BaEuSi4 (space group No. 164) / PBE / density: 4.808 g/cm³ / mean distance to the nearest neighbour: 2.664 Å / lattice constant a: 4.038 Å / lattice constant c: 9.825 Å / mean distance from the Eu site to its 6 nearest neighbours: 3.056 Å
Sr2ZrSnO6 (space group No. 225) / PBEsol / Poisson's ratio (Hill average): 0.262 / longitudinal speed of sound in a polycrystal: 6.999 km/s / transverse speed of sound in a polycrystal: 3.975 km/s / elastic Debye temperature: 549.2 K
GeSiO4 (space group C2), +2% biaxial strain in the (010) plane / MACE-MPA-0 (machine-learned potential) / energy relative to the unstrained cell: 3.639 meV/atom / mean in-plane stress, positive in tension: 1.763 GPa
Mg2AgZn (space group No. 225) / r2SCAN / volume: 17.7 Å³/atom
α-lead(II) oxide / rev-vdW-DF2 / theoretical smallest direct gap: 2.188 eV; vs experimental value: smallest direct gap 2.84 eV (300 K, optical absorption)
Ti (titanium) (space group No. 191) / PBEsol / density of states within about 0.2 eV of the Fermi level: 0.968 states/eV per atom / mean Fermi velocity: 2.355 10⁵ m/s
Ru5GeSi2 (space group P2/m), -3% biaxial strain in the (100) plane / PBE / lattice constant a: 5.577 Å / lattice constant b: 3.949 Å / lattice constant c: 9.629 Å / density: 9.929 g/cm³ / mean distance to the nearest neighbour: 2.399 Å / shortest distance from Ru to its first shell of neighbours: 2.320 Å
Ba3HfSn2O9 (space group P4/mmm), +1% uniaxial strain along [110] / rSCAN / hole mass (harmonic mean over directions): 1.830 m_e
Ca3Ga (space group No. 225) / PBEsol / volume: 29.1 Å³/atom
MnCo2Au (space group Pmm2) / LDA / density of states within about 0.2 eV of the Fermi level: 0.938 states/eV per atom / mean Fermi velocity: 2.268 10⁵ m/s / spin polarisation near the Fermi level: -64.06 % / largest spin moment on one atom: 3.471 μB
Pd6GeSi2 (space group P-6) / SCAN / formation energy: -0.73 eV/atom
ordered In0.25Ga0.25Al0.5As0.75Sb0.25 (space group No. 4), under an applied pressure of 4.5 GPa / HSE06 / theoretical band gap: 1.60 eV
In3ScO6 (space group No. 148), R-3-type order, 12% pairs of dissimilar atoms / PBE / energy relative to the R3 order: -6.263 meV/atom
DyNbS4 (space group No. 119), under an applied pressure of 3 GPa / LDA / spin polarisation near the Fermi level: -95.60 % / largest spin moment on one atom: 4.838 μB
Al3As2Sb (space group No. 44), +2.4% strain along [100], no Poisson relaxation / PET-MAD-S 1.6+D3(BJ) (machine-learned potential) / lowest optical phonon at the zone centre (negative if imaginary): 78.75 cm⁻¹
L10 FeNi (space group No. 123) / r2SCAN / volume: 11.2 Å³/atom; vs experimental value: volume 11.49 Å³/atom (diffraction)
LiRh2As (space group No. 225), under an applied pressure of 6 GPa / PET-OMat-S (machine-learned potential) (remark: without LO-TO splitting) / highest zone-center phonon frequency: 447 cm-1
Sr2HfRuO6 (space group No. 87), (001) biaxial strain, ε = -1% / r2SCAN / net magnetic moment: 0.20 μB/atom
Al3N2As (space group P3m1) / PET-MAD-S 1.6 (machine-learned potential) / bulk modulus: 133 GPa
SnGe3SSe3 (space group Pmm2) / PBEsol / lattice constant a: 3.933 Å / lattice constant b: 5.644 Å / lattice constant c: 8.085 Å / density: 5.604 g/cm³ / mean distance to the nearest neighbour: 2.669 Å / shortest distance from Se to its first shell of neighbours: 2.633 Å
Au3In4Sn2 (space group No. 164), +0.75% uniaxial strain parallel to [0001] / r2SCAN / mean transverse strain: -0.277 %
Hf2NbN3 (space group No. 164), +1.5% uniaxial strain parallel to [0001] / PBE (remark: doubtful) / energy relative to the unstrained cell: 2.474 meV/atom
TaMoS2Te2 (space group No. 156) / PBE+D3(BJ) / volume: 21.1 Å³/atom
Sn3GeO4 (space group C2/m), +3% uniaxial strain along [001] / mBJ / mean electron effective mass: 0.35 m_e
TlGaSeTe (space group No. 8) / LDA / formation energy: -0.25 eV/atom
V2HfTa2C5 (space group No. 71), (010) biaxial strain, ε = +1.6% / SCAN (remark: doubtful: the k-mesh, or the interpolation on it, may be too coarse) / density of states within about 0.2 eV of the Fermi level: 0.372 states/eV per atom
Sn2GeSi (space group Pmm2) / PET-OMat-S (machine-learned potential) / volume: 28.8 Å³/atom
Fe2ZrSi2 (space group No. 139), (001) biaxial strain, ε = -1.2% / PBEsol / volume: 13.4 Å³/atom
Ca2N (space group R-3m) / r²SCAN+rVV10 (remark: without LO-TO splitting) / highest zone-center phonon frequency: 423 cm-1
La2CrFeO6 (space group No. 225) / PBE (remark: not the ground state) / net magnetic moment: 0.75 μB/atom
Pt (platinum), (001) biaxial strain, ε = -0.8% / PET-OMAD-S (machine-learned potential) / energy relative to the unstrained cell: 0.793 meV/atom / mean in-plane stress, positive in tension: -1.154 GPa
Pb3Ti2SnO9 (space group No. 6), (001) biaxial strain, ε = +2% / PBEsol / longest distance from Ti to its first shell of neighbours: 2.266 Å / strain normal to the (001) plane: -1.423 %